{"compound": "orthorhombic CsCu₂I₃", "space_group": "Cmcm", "system": "+2.25% biaxial strain in the (010) plane", "measured": "unstrained CsCu2I3 (Cmcm): volume 34.94 Å³/atom (diffraction)", "method": "GGA-PBEsol", "V/N [Å³ per atom]": 34.9}
{"compound": "RbIF2", "space_group": "R-3m", "method": "SevenNet-0 (machine-learned potential)", "elastic constant C11 [GPa]": 15.07, "elastic constant C12 [GPa]": 18.00, "elastic constant C13 [GPa]": 16.72, "elastic constant C33 [GPa]": 84.76, "elastic constant C44 [GPa]": 3.70}
{"compound": "monoclinic In₅N₂P₃", "space_group": "Cm", "system": "-2% biaxial strain in the (11-20) plane", "method": "TPSS", "near-Fermi-level density of states (DOS, window half-width ≈ 0.2 eV) [states/eV per atom]": 0.074}
{"compound": "Cs6OCl4", "space_group": "R-3c", "system": "-2% biaxial strain in the (0001) plane", "method": "GGA-PBE", "out-of-plane strain normal to (0001) [%]": 1.139}
{"compound": "cubic CuIn₂O₄", "space_group": "Fd3̄m", "method": "GGA-PBEsol", "density [g/cc]": 6.739, "mean distance to the closest neighbouring atom [angstrom]": 2.058, "unit-cell parameter a [angstrom]": 8.896, "mean distance between the indium site and the 6 closest atoms [angstrom]": 2.176}
{"compound": "orthorhombic niobium(V) oxide (Nb₂O₅)", "space_group": "Pmmn", "system": "+2% uniaxial strain along [001]", "method": "GGA-PBEsol", "remark": "doubtful", "longest Nb bond length in the first coordination shell [angstrom]": 2.258}
{"compound": "hexagonal S₈VW₃", "space_group": "P6̄m2", "method": "PBE+D3(BJ)", "unit-cell parameter a [angstrom]": 3.151, "length of lattice vector c [angstrom]": 23.96, "density [g/cc]": 6.924, "mean distance to the closest neighbouring atom [angstrom]": 2.391, "distance from vanadium to the closest atom in its first coordination shell [angstrom]": 2.344, "longest V bond length in the first coordination shell [angstrom]": 2.344}
{"compound": "rhombohedral MgO₆Si₂Zn", "space_group": "R3", "system": "-2.4% uniaxial strain along [11-20]", "method": "PET-OMAD-S (machine-learned potential)", "ΔE vs. the undeformed cell [meV per atom]": 5.686, "axial stress under uniaxial loading (tensile positive) [GPa]": -8.449}